PBE predicts that AlGaAg2O4 in #164 has a mean atomic volume of 11.9 Å3/atom.

PET-MAD-S 1.6 (machine-learned potential) gives NaScF4 in #166 (+0.8% uniaxial strain along [0001]) a mean atomic volume of 12.1 Å3/atom. As measured, unstrained NaScF4 (P31) has a volume of 12.50 Å³/atom (293 K, diffraction).

PBE predicts that LiInS in #123 has an incompressibility of 30 GPa.

GFN1-xTB (tight binding) predicts that RuO2 in P42/mnm (+2% biaxial strain in the (001) plane, other dimensions held) has a strain energy Es of 9.987 meV atom⁻¹ and an average in-plane stress (σxx + σyy)/2 (tensile > 0) of 6.933 GPa.

MACE-MPA-0 (machine-learned potential) gives RuCoPd2Si8 in P4mm a lowest zone-centre optic mode frequency (negative when imaginary) of -27.76 1/cm.

SevenNet-l3i5 (machine-learned potential) predicts that Mg6As2BiSb in Aem2 has an E_form of -0.41 eV/atom.

PBE gives CrTiNb2N4 in #10 a DOS within ~0.4 eV of EF of 0.527 states/eV per atom and a largest single-site spin moment (m_max) of 2.020 Bohr magnetons.

PET-OMAD-S (machine-learned potential) gives NbTaZrN3 in #44 (+1.2% biaxial strain in the (001) plane) a mean atomic volume of 11.1 Å3/atom.

revPBE predicts that hexagonal diamond Si in #194 (-2.25% biaxial strain in the (0001) plane, other dimensions held) has a strain energy Es of 15.61 meV atom⁻¹ and an average in-plane stress (σxx + σyy)/2 (tensile > 0) of -5.572 GPa.

r2SCAN predicts that HfBaO2S in #123 (remark: doubtful) has a mh* (harmonic average over directions) of 1.598 m₀.

PBEsol gives GeSiO4 in Cmmm an E_form of -2.22 eV/atom.

HSE06 gives TaScO4 in #115 (at 4.5 GPa) a computed VBM–CBM gap of 4.06 eV.